DFT results

With B3LYP, we obtain for ordered Hg0.25Cd0.75S0.75Se0.25 (space group R3m, #160) a calculated lowest direct bandgap of 1.308 eV, a Voigt–Reuss–Hill shear modulus of 18.37 GPa, a Hill Young's modulus E_H of 49.14 GPa, a C11 of 80.41 GPa, a C12 of 37.92 GPa and a C13 of 32.72 GPa. With QSGW, we obtain for LaScO3 (space group Imma) a calculated lowest direct bandgap of 6.747 eV. Experimentally, LaScO3 (Pnma) has a band gap of 6.0 eV (onset of optical conductivity). With r2SCAN, we obtain for CdCuAgSiSe4 (space group I-4, #82) a calculated lowest direct bandgap of 0.663 eV. Calculations on NbTe2Cl2 (space group C2/m, #12) with SG4 (remark: doubtful: the gap is so narrow that the bands may be crossed or inverted) yield a calculated lowest direct bandgap of 0.152 eV. With HSE06, we obtain for Ca2V2O7 (calcium pyrovanadate) (space group P-1, #2) (+3% uniaxial strain parallel to [010]) a calculated lowest direct bandgap of 4.560 eV. Experimentally, unstrained Ca2V2O7 (P-1) has a band gap of 2.67 eV (powder, UV-visible absorption edge). With HISS, we obtain for ordered AlP0.6As0.2Sb0.2 (space group R3m, #160) a calculated lowest direct bandgap of 1.796 eV. Calculations on AlCdSbSe (space group R3m, #160) ((0001) biaxial strain, ε = -1.2%) with PBEsol0 yield a calculated lowest direct bandgap of 1.703 eV. With HSE06, we obtain for Li2LuO6I (space group R-3) (at 8 GPa) a calculated lowest direct bandgap of 5.551 eV. With vdW-DF2, we obtain for ordered Ge0.5Si2Sn0.5C2 (space group I-4, #82) a calculated lowest direct bandgap of 1.597 eV. Calculations on AuScGe (space group F-43m, #216) (+0.8% uniaxial strain parallel to [111]) with r2SCAN yield a calculated lowest direct bandgap of 0.903 eV. With WC, we obtain for ScSbO4 (space group Cmmm, #65) a calculated lowest direct bandgap of 1.631 eV. With HSE06, we obtain for AgBiSnS4 (space group Imma) a calculated lowest direct bandgap of 1.365 eV.